Computed values

When Ta2W3 (No. 69) ((010) in-plane biaxial strain of +2.4%) is calculated with SevenNet-0 (machine-learned potential), the volume is 17.2 Å³ per atom. We ran DFT (PBE) on BiAlO3 (No. 140) and found that its calculated smallest direct gap is 1.721 eV. When Sr2Ag2CTe (No. 187) is calculated with DFT (PBE) (remark: doubtful), the density of states within about 0.2 eV of the Fermi level is 0.056 states/eV per atom. When AgCuS (silver copper sulfide) (No. 129) ((100) in-plane biaxial strain of +2.4%) is calculated with DFT (PBEsol) (remark: doubtful), the density of states within about 0.2 eV of the Fermi level is 0.087 states/eV per atom. When cubic Ag2O (Pn-3m) is calculated with DFT-LDA, the volume is 16.7 Å³ per atom. Experimentally, Ag2O (Pn-3m) has a volume of 17.98 Å³/atom (diffraction). When a 2D sheet of WMoTe4 (uniaxially strained in-plane by +1.5%, normal to a shortest lattice vector, remaining dimensions unchanged) is calculated with PET-OMat-S (machine-learned potential), the energy relative to the unstrained cell is 1.956 meV/atom and the uniaxial stress, positive in tension is 1.167 N/m. We ran GFN1-xTB (tight binding) on SnSi4 (No. 8) (+2.4% (001) biaxial strain, out-of-plane dimension fixed) and found that its energy relative to the unstrained cell is 13.31 meV/atom and its mean in-plane stress, positive in tension is 3.450 GPa. We ran optB88-vdW on VWGe2Si2 (No. 123) and found that its volume is 14.5 Å³ per atom. We ran DFT (PBEsol) on Hg2STe (No. 156) ((0001) in-plane biaxial strain of +0.5%) and found that its lattice constant a is 4.403 Å, its lattice constant c is 7.181 Å, its density is 7.725 g/cm³, its mean distance to the nearest neighbour is 2.623 Å, its shortest distance from Te to its first shell of neighbours is 2.776 Å and its longest distance from Te to its first shell of neighbours is 2.821 Å. We ran DFT-LDA on CuBr2 (copper(II) bromide) (No. 164) and found that its net moment is 0.00 μB per atom. When InCuBr3 (No. 14) (constrained to the InCrBr3 lattice) is calculated with DFT (PBEsol), the mean distance to the nearest neighbour is 2.586 Å and the mean distance from the Cu site to its 6 nearest neighbours is 2.675 Å. When Li2CrF6 (P42/mnm) is calculated with DFT (PBEsol), the lattice constant a is 4.572 Å, the lattice constant c is 8.826 Å, the density is 3.239 g/cm³, the mean distance to the nearest neighbour is 1.863 Å, the shortest distance from Cr to its first shell of neighbours is 1.818 Å and the longest distance from Cr to its first shell of neighbours is 1.837 Å. When Al6P5As (No. 156) (constrained to the Ga6P5As lattice) is calculated with DFT (PBEsol) (remark: without LO-TO splitting), the top optical phonon is 479 cm⁻¹. We ran PBE+D3 on KSbO3 (potassium metaantimonate) (No. 62) (remark: doubtful: it includes the strain energy of another functional's geometry) and found that its energy relative to the R-3 structure is 161.9 meV/atom. When Nb3Mo3CoAg (R3) is calculated with DFT (PBEsol), the density of states within about 0.2 eV of the Fermi level is 1.144 states/eV per atom, the spin polarisation near the Fermi level is 11.27 % and the largest spin moment on one atom is 1.062 μB. We ran HSE06@PBE on double perovskite Cs2KInF6 ([110]–[001] shear strain: +1.5%) and found that its calculated band gap is 7.61 eV.